Calculated properties

α-TeO2 (P41212), (001) surface, 9.3 Å film by HSE06 => computed E<sub>g</sub>^dir 3.876 eV [measured: bulk TeO2 (alpha-TeO2 (paratellurite), P41212): smallest direct gap 3.79 eV (powder, diffuse reflectance spectroscopy)]
ordered SnPtS<sub>1.5</sub>Se<sub>2.5</sub> (Pm), 2D sheet, 2L by HSE06@PBE => computed E<sub>g</sub>^dir 1.758 eV